Calculated properties

GaIn$_{2}$As$_{3}$ [C2/m, monoclinic], (001) plane strained biaxially by -1% | SevenNet-0 (machine-learned potential) (remark: doubtful: this method may have relaxed the cell to another structure than the given one) | elastic strain energy: 1.186 meV/atom | average of the two in-plane principal stresses (tension taken as positive): -0.840 GPa
ordered Hg$_{0.375}$Mg$_{0.625}$S$_{0.875}$Se$_{0.125}$ [P3m1, trigonal], (0001) plane strained biaxially by -2% | r2SCAN | lattice parameter a: 4.030 Å | c: 27.07 Å | mass per unit volume: 4.479 g/cm3 | mean distance to the closest neighbouring atom: 2.470 Å | shortest Se–X distance (X in the first shell): 2.508 Å | longest Se–X distance (X = first-shell neighbor): 2.642 Å
B$_{3}$AlN$_{3}$As [Pmm2, orthorhombic] | r2SCAN | enthalpy of formation: -0.69 eV atom⁻¹
pyrochlore Sn$_{2}$Bi$_{2}$O$_{7}$, (110) in-plane biaxial strain of +2%, no out-of-plane cell relaxation | DD-r²SCANH | calculated minimum direct band gap: 4.549 eV
matlockite-type BiOBr, (001) plane strained biaxially by -3% | MN15 | calculated band-gap energy: 5.00 eV; vs expt.: unstrained BiOBr (tetragonal layered BiOBr, P4/nmm): band gap 2.79 eV (powder, UV-visible diffuse reflectance)
Zn3PbHg2S6 [P1] | PBEsol | VRH shear modulus G: 15.21 GPa | Young's modulus (Voigt–Reuss–Hill average): 42.17 GPa | ν$_{VRH}$: 0.386 | v$_{L}$ (polycrystal): 3.709 km/s | shear sound speed (polycrystalline): 1.598 km/s
ordered GaP$_{0.5}$As$_{0.375}$Sb$_{0.125}$ [P3m1, trigonal], +2% axial strain along [11$\bar{2}$0] at fixed cross-section | r2SCAN (remark: doubtful: the k-mesh, or the interpolation on it, may be too coarse) | shortest Sb–X distance (X in the first shell): 2.549 Å | longest Sb–X distance (X = first-shell neighbor): 2.656 Å
CB4Cl6O [R3m], at 1 GPa | HSE06+D3 | V/N: 20.6 Å³ per atom; vs expt.: CB4Cl6O (R3m) at ambient pressure: volume 22.69 Å³/atom (292 K, diffraction)
In4GaAlN6 [P3], +3% shear strain between [11-20] and [1-100] | r2SCAN | elastic strain energy: 2.804 meV/atom | σ$_{shear}$: 2.163 GPa
ordered IrSbTe$_{0.25}$S$_{0.75}$ [R3, rhombohedral] | LAK | enthalpy of formation: -0.51 eV atom⁻¹
Ni$_{2}$IrV$_{2}$Si$_{4}$ [P3m1, trigonal], uniaxial [0001] strain of +2% | PBEsol+DMFT | calculated band-gap energy: 0.00 eV
C$_{6}$Cl$_{2}$N$_{2}$S$_{4}$ [P2$_{1}$/c, monoclinic], 4 GPa | HSE06+D3(BJ) | electron effective mass m*: 0.95 m0
AgScMg$_{2}$ [I4/mmm, tetragonal] | PBEsol | enthalpy of formation: -0.18 eV atom⁻¹
Cd$_{4}$Mg$_{2}$Se$_{2}$S$_{3}$Te [Cm, monoclinic], strained +3.6% in shear between [100] and [010] | GW (G₀W₀@r²SCAN) | calculated band-gap energy: 2.18 eV
CoHfGe [Pnma, orthorhombic] | PBEsol | enthalpy of formation: -0.75 eV atom⁻¹
Sr3Cr2O8 [R-3m] | HSE06 | calculated band-gap energy: 0.00 eV
ordered MoReS$_{3.5}$Te$_{0.5}$ [Pm, monoclinic] | rVV10 (remark: without LO-TO splitting) | highest phonon wavenumber at q = 0 (without LO–TO splitting): 382 cm^-1
MoNiF$_{6}$ [R$\bar{3}$, rhombohedral] | SOGGA | magnetic moment per atom: 0.00 μ_B/atom
LuVN2 [P63/mmc] | PET-OMAD-S (machine-learned potential) | enthalpy of formation: -1.44 eV atom⁻¹
Pb2HfZrO6 [P4/mmm] | evGW0@r²SCAN | calculated band-gap energy: 2.40 eV
AlB2N3 [Cm], at 4.5 GPa | r²SCAN+rVV10 | lattice parameter a: 12.31 Å | b-axis lattice constant: 2.617 Å | c: 7.296 Å | mass per unit volume: 2.897 g/cm3 | mean distance to the closest neighbouring atom: 1.499 Å | shortest Al–X distance (X in the first shell): 1.750 Å
Ag$_{3}$Mg [Pmmn, orthorhombic] | r2SCAN | V/N: 17.4 Å³ per atom; vs expt.: Ag3Mg (Pm-3m): volume 17.34 Å³/atom (diffraction)
D022 VPt3 [I4/mmm] | WC | DOS within ~0.2 eV of E$_{F}$: 0.929 states/eV per atom | Fermi velocity averaged over the Fermi surface: 3.093 10⁵ m/s | spin polarization near E$_{F}$: 27.46 % | largest atomic spin magnetic moment: 0.529 Bohr magnetons; vs expt.: VPt3 (phase not stated): ordered moment 1 μB (for V, 1.7 K, atomically ordered)
CuCoTi$_{4}$ [P4/mmm, tetragonal], (110) plane strained biaxially by +0.5% | PBEsol | DOS within ~0.2 eV of E$_{F}$: 0.654 states/eV per atom | spin polarization near E$_{F}$: -0.38 % | largest atomic spin magnetic moment: 0.355 Bohr magnetons | elastic strain energy: 0.408 meV/atom | average of the two in-plane principal stresses (tension taken as positive): 0.996 GPa